First-principles data

| Crystal | Symmetry | Case | Theory | Result | expt. |
|---|---|---|---|---|---|
| In2Al5 | C2/m | - | DFT (PBEsol) | N(E) within ~0.2 eV of EF 0.393 states/eV per atom | - |
| rhombohedral perovskite BiAlO₃ | - | +1.2% axial strain in the [0001] direction | DFT (PBEsol) | calculated Eg 2.9 eV | - |
| orthorhombic InGa₂Sb₂As | Imm2 | - | PET-OMat-S (machine-learned potential) | E_form -0.2 eV per atom | - |
| monoclinic BiSb₅Te₉ | Cm | +1.2% biaxial strain parallel to (001) | PBE+D3(BJ) | longest Te–X distance (X = first-shell neighbor) 3.216 angstrom; lattice strain Δd/d0 of the (001) planes -1.299 % | - |
| rhombohedral Nb₂Co₃Ag | R3̄m | - | DFT (PBE) | density ρ 9.100 g cm⁻³; ⟨dNN⟩ 2.579 angstrom; unit cell dimension a 4.859 angstrom; mean distance d_avg of the 16 nearest atoms from the Nb site 2.940 angstrom | - |
| tetragonal ThBiSe | P4/nmm | - | DFT (r2SCAN) | bulk modulus 77 GPa | - |
| monoclinic ordered Ge₀.₇₅Si₀.₂₅O₂ | P2/m | - | HSE06@PBE | calculated lowest direct bandgap 3.993 eV | - |
| trigonal In₃PAsSb | P3m1 | - | DFT (r2SCAN) | lowest optical-branch frequency at the BZ center (negative for an imaginary mode) 34.85 cm-1 | - |
| trigonal ordered W₀.₅Mo₀.₅Se₁.₅Te₀.₅ | P3m1 | - | rev-vdW-DF2 | E_form -0.4 eV per atom | - |
| wurtzite indium(III) arsenide | P6₃mc | +3% biaxial strain parallel to (0001) | GFN1-xTB (tight binding) | strain energy 13.41 meV/atom; mean biaxial stress (tension positive) 2.502 GPa | - |
| monoclinic ordered Sn₀.₅Si₀.₅O₂ | Pc | +3% biaxial strain parallel to (001) | DFT (PBEsol) | hole effective mass mh* harmonically averaged over directions 5.271 m₀; strain energy 2.043 meV/atom; mean biaxial stress (tension positive) 0.879 GPa | - |
| AgNiAsCl | R3m | -0.75% biaxial strain in the (0001) plane | PET-MAD-S 1.6 (machine-learned potential) | cell volume per atom 18 Å^3/atom | - |
| cubic LiNiAl₂ | Fm3̄m | external pressure of 2 GPa | DFT (LDA) | lowest optical-branch frequency at the BZ center (negative for an imaginary mode) 235.2 cm-1 | - |
| In2SeS | Cm | Cm order with 67% unlike pairs | PBE+D3(BJ) | configurational energy relative to the ordered Cm structure containing 39% unlike pairs -1.601 meV/atom | - |
| monoclinic zirconium oxide | P2₁/c | -3% biaxial strain parallel to (001) | HSE06@PBE | calculated Eg 5.9 eV | unstrained ZrO2 (P21/c): band gap = 5.5 eV |
| trigonal CaCdZnO₃ | P3m1 | - | SevenNet-l3i5 (machine-learned potential) | C44 19.50 GPa | - |